Calculated properties

HSEsol run on ilmenite-type magnesium metagermanate(0001) slab in R-3, 4.6 Å film finished: computed band gap = 4.85 eV [experiment: bulk MgGeO3 (Pbca): optical gap = 5.68 eV (polycrystal, 295 K, diffuse reflectance)]
PBEsol run on ordered Ti₀.₅Zr₀.₅O₂ in P2₁/c finished: volume = 11.5 Å³ per atom
PBE run on beta-digallium triselenide(010) slab in Cc, 11.7 Å film (remark: doubtful: it includes the strain energy of another functional's geometry) finished: surface energy = 0.34 J/m²
SevenNet-l3i5 (machine-learned potential) run on Ni₃Co₃Fe₂ in P-4m2 finished: elastic constant C44 = 144.8 GPa
PBE run on YSc2N3 in P-3m1 finished: volume = 12.6 Å³ per atom
MACE-MPA-0+D3(BJ) (machine-learned potential) run on ordered Mg₀.₅Zn₀.₅O(110) slab in P4/mmm, 4.2 Å film finished: surface energy = 1.08 J/m²
PBE run on RuMo₃ in Fm-3m finished: density = 10.50 g/cm³, mean distance to the nearest neighbour = 2.713 Å, lattice constant a = 6.266 Å, mean distance from Mo to its 8 nearest neighbours = 2.713 Å, mean distance from Ru to its 8 nearest neighbours = 2.713 Å
r2SCAN run on ordered Sn₀.₅Si₀.₅ in F-43m finished: elastic Debye temperature = 335.3 K
r2SCAN run on CoLiAs in P4/nmm (remark: doubtful: it includes the strain energy of another functional's geometry) finished: energy of formation = -0.46 eV per atom
GFN1-xTB (tight binding) run on Si₂CGe in P3m1, phosphorus-for-carbon substitution (P_C), 1 in 9 finished: density of states within about 0.4 eV of the Fermi level = 0.187 states/eV per atom
rev-vdW-DF2 run on ruthenium diboride in Pmmn finished: density of states within about 0.4 eV of the Fermi level = 0.254 states/eV per atom
PBEsol run on SnCs₄TeS₃ in R3m (remark: doubtful) finished: hole mass (harmonic mean over directions) = 1.314 m_e